crystal & symmetry & system & lab value & theory & remark & result \\
\hline
AuAlAsBr & #9 & Si(Al), 1 out of 8 & - & PBE+D3 & - & net spin moment of the cell 1 μB; largest spin moment on one atom 0.373 μB \\
FeNiB2 (010) & #31 & 20.8 Å slab & - & DFT-LDA & doubtful: it includes the strain energy of another functional's geometry & surface energy 3.03 J/m² \\
TiSnP2N6 & #44 & - & - & r2SCAN meta-GGA & - & mean electron mass 0.83 electron masses \\
ZrPtGe2 (100) & #31 & 4.1 Å slab & - & DFT (PBE) & - & mean distance to the nearest neighbour 2.645 Å; distance between the film's outermost nuclei 3.010 Å; shortest distance between two atoms 2.612 Å \\
Zn3SSeTe (11-20) & #156 & 8.2 Å slab & - & DFT (PBE) & - & theoretical band gap 1.79 eV \\
Hf2TiC3 & Immm & (010) surface, 9.0 Å film & - & r2SCAN meta-GGA & - & work function 4.17 eV \\
In5NP2As2 (11-20) & #160 & 8.3 Å slab & - & DFT (PBE) & - & mean distance to the nearest neighbour 2.454 Å; distance between the film's outermost nuclei 7.301 Å; shortest distance between two atoms 2.110 Å \\
tungsten disulphide & #194 & two-dimensional structure, layer count 1 & WS2 (R3m): ionisation energy 5.74 eV (film, 1 layer) & DFT-LDA & - & ionization potential 5.95 eV \\